DFT results

| compound | space group | case | theory | volume [Å^3/atom] | measured |
|---|---|---|---|---|---|
| tetragonal Sb2Al3N5 | I-4m2, No. 119 | at p = 3 GPa | DFT-LDA | 12.5 | - |
| Heusler LuAu2In | - | - | PET-OMat-S (machine-learned potential) | 20.5 | volume = 19.84 Å³/atom (diffraction) |